Computed values

Crystal & Space group & Theory & Remark & Result & lab value \\
\hline
As1 Cr1 O6 Sn1 & P42nm & HSE06 & without scattering by spins & phonon thermal conductivity along a at room temperature from the BTE with HSE06 force constants 27.69 W/(m·K); lattice thermal conductivity along the b axis at room temperature from the Boltzmann transport equation with HSE06 27.69 W/(m·K); c-axis κl at room temperature obtained by solving the BTE at the HSE06 level 33.07 W/(m·K); Tr(κL)/3 of the isotope-pure crystal at room temperature from the phonon Boltzmann equation with HSE06 30.52 W/(m·K); largest principal value of the lattice thermal conductivity tensor at room temperature (HSE06, phonon BTE) 33.07 W/(m·K) & - \\
Ca2 O8 Sn3 & C2/m & HSE06 & - & phonon thermal conductivity along a at room temperature from the BTE with HSE06 force constants 7.86 W/(m·K); lattice thermal conductivity along the b axis at room temperature from the Boltzmann transport equation with HSE06 11.17 W/(m·K); c-axis κl at room temperature obtained by solving the BTE at the HSE06 level 12.58 W/(m·K); mean free path above which phonons carry half of the heat at room temperature (Boltzmann transport, HSE06) 64.7 nm; Tr(κL)/3 of the isotope-pure crystal at room temperature from the phonon Boltzmann equation with HSE06 10.41 W/(m·K); 4ph share of the total scattering rate of heat-carrying phonons at room temperature (HSE06 phonon BTE) 3.2 % & - \\
Ga1 La3 O6 & Cmc21 & HSE06 & - & phonon thermal conductivity along a at room temperature from the BTE with HSE06 force constants 2.58 W/(m·K); lattice thermal conductivity along the b axis at room temperature from the Boltzmann transport equation with HSE06 2.06 W/(m·K); c-axis κl at room temperature obtained by solving the BTE at the HSE06 level 3.56 W/(m·K); mean free path above which phonons carry half of the heat at room temperature (Boltzmann transport, HSE06) 38.2 nm; Tr(κL)/3 of the isotope-pure crystal at room temperature from the phonon Boltzmann equation with HSE06 2.74 W/(m·K); 4ph share of the total scattering rate of heat-carrying phonons at room temperature (HSE06 phonon BTE) 7.5 % & - \\
Ni1 O6 Te1 Ti1 & P-31c & HSE06 & without scattering by spins & phonon thermal conductivity along a at room temperature from the BTE with HSE06 force constants 6.40 W/(m·K); lattice thermal conductivity along the b axis at room temperature from the Boltzmann transport equation with HSE06 6.40 W/(m·K); c-axis κl at room temperature obtained by solving the BTE at the HSE06 level 5.12 W/(m·K); Tr(κL)/3 of the isotope-pure crystal at room temperature from the phonon Boltzmann equation with HSE06 6.04 W/(m·K); largest principal value of the lattice thermal conductivity tensor at room temperature (HSE06, phonon BTE) 6.40 W/(m·K) & - \\
barium yttrium oxide & Pnma & HSE06 & - & phonon thermal conductivity along a at room temperature from the BTE with HSE06 force constants 3.68 W/(m·K); lattice thermal conductivity along the b axis at room temperature from the Boltzmann transport equation with HSE06 8.13 W/(m·K); c-axis κl at room temperature obtained by solving the BTE at the HSE06 level 3.10 W/(m·K); mean free path above which phonons carry half of the heat at room temperature (Boltzmann transport, HSE06) 27.2 nm; Tr(κL)/3 of the isotope-pure crystal at room temperature from the phonon Boltzmann equation with HSE06 4.99 W/(m·K); 4ph share of the total scattering rate of heat-carrying phonons at room temperature (HSE06 phonon BTE) 5.4 % & thermal conductivity = 3.9 W/(m K) (polycrystal, 88% dense, 298 K, laser flash with Neumann-Kopp heat capacity), thermal conductivity = 3.1 W/(m K) (orthorhombic, 298 K) \\
Be1 Mg1 S2 & I-42d & HSE06 & - & phonon thermal conductivity along a at room temperature from the BTE with HSE06 force constants 26.05 W/(m·K); lattice thermal conductivity along the b axis at room temperature from the Boltzmann transport equation with HSE06 26.05 W/(m·K); c-axis κl at room temperature obtained by solving the BTE at the HSE06 level 21.61 W/(m·K); mean free path above which phonons carry half of the heat at room temperature (Boltzmann transport, HSE06) 101.8 nm; Tr(κL)/3 of the isotope-pure crystal at room temperature from the phonon Boltzmann equation with HSE06 25.46 W/(m·K); 4ph share of the total scattering rate of heat-carrying phonons at room temperature (HSE06 phonon BTE) 5.8 % & - \\
As3 Ga5 Se3 & Pmm2 & HSE06 & - & phonon thermal conductivity along a at room temperature from the BTE with HSE06 force constants 14.39 W/(m·K); lattice thermal conductivity along the b axis at room temperature from the Boltzmann transport equation with HSE06 6.03 W/(m·K); c-axis κl at room temperature obtained by solving the BTE at the HSE06 level 8.91 W/(m·K); mean free path above which phonons carry half of the heat at room temperature (Boltzmann transport, HSE06) 107.5 nm; Tr(κL)/3 of the isotope-pure crystal at room temperature from the phonon Boltzmann equation with HSE06 10.07 W/(m·K); 4ph share of the total scattering rate of heat-carrying phonons at room temperature (HSE06 phonon BTE) 16.0 % & - \\
Br1 O4 Y3 & Cmcm & HSE06 & - & phonon thermal conductivity along a at room temperature from the BTE with HSE06 force constants 7.17 W/(m·K); lattice thermal conductivity along the b axis at room temperature from the Boltzmann transport equation with HSE06 3.88 W/(m·K); c-axis κl at room temperature obtained by solving the BTE at the HSE06 level 6.16 W/(m·K); mean free path above which phonons carry half of the heat at room temperature (Boltzmann transport, HSE06) 11.8 nm; Tr(κL)/3 of the isotope-pure crystal at room temperature from the phonon Boltzmann equation with HSE06 5.76 W/(m·K); 4ph share of the total scattering rate of heat-carrying phonons at room temperature (HSE06 phonon BTE) 10.2 % & - \\
beta-PrZnPO & R-3m & HSE06 & - & phonon thermal conductivity along a at room temperature from the BTE with HSE06 force constants 10.94 W/(m·K); lattice thermal conductivity along the b axis at room temperature from the Boltzmann transport equation with HSE06 10.94 W/(m·K); c-axis κl at room temperature obtained by solving the BTE at the HSE06 level 6.24 W/(m·K); mean free path above which phonons carry half of the heat at room temperature (Boltzmann transport, HSE06) 80.0 nm; Tr(κL)/3 of the isotope-pure crystal at room temperature from the phonon Boltzmann equation with HSE06 9.57 W/(m·K); 4ph share of the total scattering rate of heat-carrying phonons at room temperature (HSE06 phonon BTE) 5.9 % & - \\
double perovskite tricalcium tungstate & - & HSE06 & - & phonon thermal conductivity along a at room temperature from the BTE with HSE06 force constants 2.22 W/(m·K); lattice thermal conductivity along the b axis at room temperature from the Boltzmann transport equation with HSE06 2.44 W/(m·K); c-axis κl at room temperature obtained by solving the BTE at the HSE06 level 2.27 W/(m·K); mean free path above which phonons carry half of the heat at room temperature (Boltzmann transport, HSE06) 15.1 nm; Tr(κL)/3 of the isotope-pure crystal at room temperature from the phonon Boltzmann equation with HSE06 2.34 W/(m·K); 4ph share of the total scattering rate of heat-carrying phonons at room temperature (HSE06 phonon BTE) 19.9 % & - \\
Mg2CdTe3 & Cc & HSE06 & - & phonon thermal conductivity along a at room temperature from the BTE with HSE06 force constants 5.45 W/(m·K); lattice thermal conductivity along the b axis at room temperature from the Boltzmann transport equation with HSE06 5.04 W/(m·K); c-axis κl at room temperature obtained by solving the BTE at the HSE06 level 5.61 W/(m·K); mean free path above which phonons carry half of the heat at room temperature (Boltzmann transport, HSE06) 185.4 nm; Tr(κL)/3 of the isotope-pure crystal at room temperature from the phonon Boltzmann equation with HSE06 5.39 W/(m·K); 4ph share of the total scattering rate of heat-carrying phonons at room temperature (HSE06 phonon BTE) 16.6 % & - \\
Na3AlP2 & Ibam & HSE06 & - & phonon thermal conductivity along a at room temperature from the BTE with HSE06 force constants 1.11 W/(m·K); lattice thermal conductivity along the b axis at room temperature from the Boltzmann transport equation with HSE06 1.22 W/(m·K); c-axis κl at room temperature obtained by solving the BTE at the HSE06 level 1.76 W/(m·K); mean free path above which phonons carry half of the heat at room temperature (Boltzmann transport, HSE06) 2.6 nm; Tr(κL)/3 of the isotope-pure crystal at room temperature from the phonon Boltzmann equation with HSE06 1.37 W/(m·K); 4ph share of the total scattering rate of heat-carrying phonons at room temperature (HSE06 phonon BTE) 19.8 % & - \\